Cd₃Zn₅S₅Se₃ (space group P3m1) by DFT-LDA -> average volume per atom 22 Å3/atom
BeCdHgTe3 (space group P3m1) by DFT (PBEsol) -> average volume per atom 30 Å3/atom
Ta₄CrRu₃N₄ (space group I4mm) by mBEEF -> average volume per atom 12 Å3/atom
SrO₂ (space group Cmcm) by r2SCAN0 -> average volume per atom 17 Å3/atom; vs observed: SrO2 (I4/mmm): volume 13.76 Å³/atom (diffraction)
Ca3Se2Te (space group P-3m1), at 2 GPa by HSE06 hybrid DFT -> average volume per atom 27 Å3/atom
CdZnSi₂As₄ (space group I4̄) by PBE0 -> average volume per atom 23 Å3/atom
CdO (space group Fm-3m), -2.4% uniaxial strain along [001] by DFT (PBEsol) -> average volume per atom 13 Å3/atom; vs observed: unstrained CdO (Fm-3m): volume 12.95 Å³/atom (diffraction)
ZrAgSn (space group I4mm) by HISS -> average volume per atom 21 Å3/atom
Zr₆AlC (space group R3̄) by DFT-LDA -> average volume per atom 19 Å3/atom
chalcopyrite CdSnAs₂, -1.5% isotropic strain within the (100) plane by PET-OMat-S (machine-learned potential) -> average volume per atom 29 Å3/atom
KRb₃Pt₂H₄ (space group P4̄m2) by WC -> average volume per atom 25 Å3/atom
Hf₂MnAu (space group P4/mmm) by PET-OMat-S (machine-learned potential) -> average volume per atom 18 Å3/atom
MgAl₂Te₄ (space group R3̄m) by BEEF-vdW -> average volume per atom 33 Å3/atom
KNa2Hg3SbP (space group R3m) by DFT (PBEsol) -> average volume per atom 29 Å3/atom
HfAl₂ (space group Cmmm) by DFT (PBEsol) -> average volume per atom 17 Å3/atom
PtPd (space group I4₁/amd) by EAM (force field) -> average volume per atom 15 Å3/atom